First-principles data

According to r2SCAN, Au4CuCa2Si3 in P-4m2 has an Au–Si nearest-neighbor distance of 2.40 Å, a Cu–Au nearest-neighbor distance of 2.52 Å and a Ca–Si nearest-neighbor distance of 3.28 Å.
According to r2SCAN, Nb7S8 in P3m1 has a plasma energy of 1.65 eV, a root-mean-square Fermi velocity of 1.71 ×10⁵ m/s, a figure of merit ρ0λ of 34.2 ×10⁻¹⁶ Ω m², an ωp,min of 1.47 eV, a Drude plasma energy (maximum over directions) of 1.73 eV and a resistivity scaling figure of merit ρλ for the best axis of 30.6 ×10⁻¹⁶ Ω m².
At the r²SCAN+U+rVV10 shifted to the HSE06 gap level, Ni(CH3O2N2)2·2H2O in C2/c shows a photon energy hν at the 1 per micron onset of direct absorption of 5.90 eV, a calculated optical absorption onset relative to Eg of 0.06 eV, a photon energy hν at the 10 per micron onset of direct absorption of 7.19 eV, an optical absorption coefficient for vertical transitions at a wavelength of 589 nm of 0.00 per μm and a photovoltaic efficiency limit of a 0.5 μm film from direct optical transitions of 0.0 %.
At the r²SCAN+U+rVV10 level, MoRb2Cl6 in R-3m shows a conduction-band effective mass parallel to the ab plane of 6.0 m_0 and an electron mass parallel to the c-axis of 6.3 m_0.
At the r2SCAN level, AuPd2Ba2 in Immm shows a volume per atom of 26.5 A^3/atom.
At the r²SCAN+U level, PuNaCl5 in C2/c shows a formation enthalpy of -2.04 eV atom⁻¹.
According to r²SCAN+U, PaVP2O8 in P-3m1 has an energy above the convex hull of 58 meV per atom, a density of 5.13 g/cc and a ΔEf with SOC of -2.830 eV atom⁻¹.
According to r²SCAN+rVV10, Ce2Sb in I4/mmm has a volume per atom of 30.3 A^3/atom. Experimentally, Ce2Sb (I4/mmm) has a volume of 30.65 Å³/atom (293 K, diffraction).
According to r2SCAN, Al2Pd2Rh in Cmmm has a reflectance at a wavelength of 450 nm of 45 %, a reflectance at a wavelength of 550 nm of 50 %, a reflectance at a wavelength of 633 nm of 54 % and a reflectance at a wavelength of 650 nm of 55 %.
At the r²SCAN+rVV10 level, AgTe5 in Cm shows an unscreened intraband plasma energy of 2.11 eV, a lowest unscreened intraband plasma energy over electric-field directions of 1.13 eV, a lowest volume plasmon energy Ep of 16.04 eV, a solar absorptivity of the opaque material of 53 %, a visible light transmission (VLT) through a 10 nm film of 18 % and a hyperbolic bandwidth of 0.00 eV.
According to r2SCAN, Zn2FeHf6 in P-62m has a mean Bader effective charge QB of Hf of 0.83 e, a mean Bader effective charge QB of Fe of -2.08 e and a mean Bader effective charge QB of Zn of -1.44 e.
At the r²SCAN+rVV10 level, SnRbGeTe3 in Cmcm shows a plasma energy of 1.89 eV, a root-mean-square Fermi velocity of 5.45 ×10⁵ m/s, a figure of merit ρ0λ of 76.3 ×10⁻¹⁶ Ω m², an ωp,min of 0.51 eV, a Drude plasma energy (maximum over directions) of 2.93 eV and a resistivity scaling figure of merit ρλ for the best axis of 30.5 ×10⁻¹⁶ Ω m².
At the r²SCAN+rVV10 level, SnZnBa2N in P21/m shows a magnetization of 0.029 T and a spin polarization at EF of -64 %.
According to r2SCAN, CaPt2GeSi in P4/nmm has a N(EF) with SOC of 0.45 per eV per atom.
At the r2SCAN level, Pd7InS2 in I4/mmm shows a mean Bader effective charge QB of Pd of 0.00 e, a mean Bader effective charge QB of In of 0.86 e and a mean Bader effective charge QB of S of -0.42 e.
At the r²SCAN+U level, Mn3WO6 in R-3 shows a shear modulus of 49.5 GPa, a Young's modulus (Y) of 133 GPa, a ν of 0.34, a density of 6.18 g/cc, a K of 136 GPa and a universal anisotropy of 0.51.
According to r2SCAN, NiCrSb2 in P-3m1 has an average volume of chromium atoms by Bader partitioning of 13.1 Å3, an average volume of nickel atoms by Bader partitioning of 13.4 Å3 and an average volume of antimony atoms by Bader partitioning of 25.2 Å3.
At the r²SCAN+rVV10 level, NbRb2I5Cl in I4mm shows an E(VB) − E(VB−1) in the spin channel of the valence-band maximum of 0.44 eV.
According to r²SCAN+rVV10, In2BaP2 in P21/c has a mh at 4° to [001] of 0.53 m_0, a b-axis hole effective mass of 0.90 m_0 and a mh* (4° from a*) of 0.95 m_0.
According to r²SCAN+rVV10, BiSbS3 in C2/m has a formation enthalpy of -0.30 eV atom⁻¹.
According to r²SCAN+U+rVV10, CrOF in Cmcm has an energy above the convex hull of 72 meV per atom and a density of 3.83 g/cc.
At the r2SCAN level, LaNiAl6 in P4/mmm shows a number of 3p electrons per aluminum atom in filled states of 2.2 and an occupied Al 3p band center relative to the Fermi level of -3.39 eV.
At the r²SCAN+U level, BaNi3V2O10H2 in R-3m shows a conduction-band effective mass parallel to the ab plane of 10 m_0 and an electron mass parallel to the c-axis of 16 m_0.
At the r2SCAN level, Al4Cu3PdY2 in P-4m2 (remark: metallic, and in good metals electrons carry most of the heat) shows a B/G of 2.43, a longitudinal speed of sound of 5.37 km/s, a shear wave velocity of 2.77 km/s, an average elastic wave velocity vm of 3.10 km/s, a Debye temperature TD of 356 K and a κph,min of 0.90 W m-1 K-1.
At the r²SCAN+rVV10 level, KAg3Br6 in Cmmm shows a maximum ρλ over the transport axes of 163 ×10⁻¹⁶ Ω m².
According to r²SCAN+rVV10, Ba6P2NBr3 in C2/m has an electron density-of-states effective mass of 1.2 m_0, an effective density of states in the conduction band at 300 K of 3.1e+19 cm⁻³, a gap to the next-higher conduction band of 0.31 eV, an effective mass (holes) of 9.6 m_0, a mh* (DOS) of 15 m_0 and an effective DOS Nv (T = 300 K) of 1.4e+21 cm⁻³.
According to r2SCAN, IrZrY in Pnma has a K0 of 110 GPa.
At the r2SCAN level, AlPd6La in P4/mmm shows a shear modulus of 39.7 GPa, a Young's modulus (Y) of 109 GPa, a ν of 0.37, a density of 10.1 g/cc, a K of 138 GPa and a universal anisotropy of 0.60.
According to r²SCAN+U, MoGaLi2F8 in Cmmm has a Mo local moment of 1.69 μB.
At the r2SCAN level, ZrV4Mn5 in P4/mmm shows an average volume of zirconium atoms by Bader partitioning of 17.0 Å3, an average volume of vanadium atoms by Bader partitioning of 12.0 Å3 and an average volume of manganese atoms by Bader partitioning of 15.9 Å3.
According to r2SCAN, Al2AuIr2FeTi2 in P-4m2 has a Ti 3d partial density of states at the Fermi level per eV per Ti atom of 0.53, a Fe 3d partial density of states at the Fermi level per eV per Fe atom of 0.62, an Ir 5d partial density of states at the Fermi level per eV per Ir atom of 0.45, an Au 5d partial density of states at the Fermi level per eV per Au atom of 0.18 and an Al 3p partial density of states at the Fermi level per eV per Al atom of 0.26.
According to r2SCAN, Sn4ZnRh in I4/mcm has a reflectance at a wavelength of 450 nm of 63 %, a reflectance at a wavelength of 550 nm of 67 %, a reflectance at a wavelength of 633 nm of 64 % and a reflectance at a wavelength of 650 nm of 64 %.